With GGA-PBEsol, we obtain for CaCu3O4 (Cmmm) (uniaxial strain ε = -0.5% along [010]) a net magnetization of 0.04 μB per atom.
Calculations on PdRuF6 (P312) with HSE06 yield a net magnetization of 0.00 μB per atom.
With GGA-PBEsol, we obtain for Sr2Cu2Cr2TeS5 (Pm) (in the Ba2Cu2Cr2TeS5 lattice) a net magnetization of 0.50 μB per atom.
With r²SCAN, we obtain for Cu3Co4Ru (Cm) a net magnetization of 0.97 μB per atom.
Calculations on Fe4Co3MnB4 (Amm2) with r²SCAN yield a net magnetization of 1.37 μB per atom.
Calculations on BaRhSO6 (P312) (shear strain of +1.5% between the [0001] and [11-20] directions) with GGA-PBEsol yield a net magnetization of 0.11 μB per atom.
With HSE06+D3(BJ), we obtain for V2Nb2S5Se3 (Pm) (FM state) a net magnetization of 0.30 μB per atom.
With r²SCAN, we obtain for Ba2MnP2O8 (C2/m) ((001) plane strained biaxially by +1.6%, remaining dimensions unchanged) a net magnetization of 0.38 μB per atom.
Calculations on Mn3Pt4In (I4/mmm) with GGA-PBEsol (remark: not the ground state) yield a net magnetization of 1.59 μB per atom.
Calculations on MnNi6 (C2/m) with GGA-PBEsol yield a net magnetization of 0.87 μB per atom.
Calculations on Ag2Cr3NbS8 (R-3m) (spins up-up-down) with PBEsol+SOC yield a net magnetization of 0.21 μB per atom.
With optB88-vdW+SOC, we obtain for Ru4Ir3RhCo2 (C2) a net magnetization of 0.08 μB per atom.
Calculations on NiFe2Se4 (C2/m) (-2.25% biaxial strain in the (001) plane) with r2SCAN-L yield a net magnetization of 0.59 μB per atom.
Calculations on Rb2UBr6 (Fm-3m) with v2-sregTM yield a net magnetization of 0.22 μB per atom.
Calculations on VPtSSe3 (P3m1) with r2SCAN+SOC yield a net magnetization of 0.21 μB per atom.
Calculations on FePt3 (R-3m) (on the lattice of MoPt3) with GGA-PBEsol yield a net magnetization of 0.92 μB per atom. In the lab, unstrained Fe0.25Pt0.75 (alloy, Fm-3m) shows a saturation moment per atom of 0.94 μB (4.2 K, magnetization).
With rVV10, we obtain for TiCr2S6 (C2/m) (uniaxial strain ε = +0.75% along [010]) a net magnetization of 0.48 μB per atom.
Calculations on Ba2NiF6 (I4/mmm) with HSE06 yield a net magnetization of 0.22 μB per atom.
With BEEF-vdW, we obtain for IrIn2BiO8 (Cmmm) a net magnetization of 0.15 μB per atom.
Calculations on RbCuScF6 (P312) with rSCAN yield a net magnetization of 0.11 μB per atom.
Calculations on MnFe4Pd2Ni (P4/mmm) (uniaxial strain ε = +2.4% along [100]) with LDA yield a net magnetization of 1.98 μB per atom.
Calculations on IrRhCoCu (P3m1) with LDA yield a net magnetization of 0.56 μB per atom.
Calculations on Ti4CoHg3 (P4/mmm) with HSE06 yield a net magnetization of 0.67 μB per atom.
Calculations on Ru3Co3Ni (I4mm) (biaxially strained by -1.5% in the (001) plane) with r²SCAN yield a net magnetization of 1.16 μB per atom.